C16H6F4N2O2 (P21/c): calculated and measured properties

Volume. Calculations give 10.33 Å³/atom with optPBE-vdW, 10.45 Å³/atom with PET-OMat-S+D3(BJ) (machine-learned potential), 10.11 Å³/atom with r²SCAN+D3(BJ)-ATM, 10.01 Å³/atom with r²SCAN+D3(BJ), 10.09 Å³/atom with rVV10 and 10.46 Å³/atom with HSE06+D3(BJ). Experiment gives 10.29 Å³/atom (100 K, diffraction).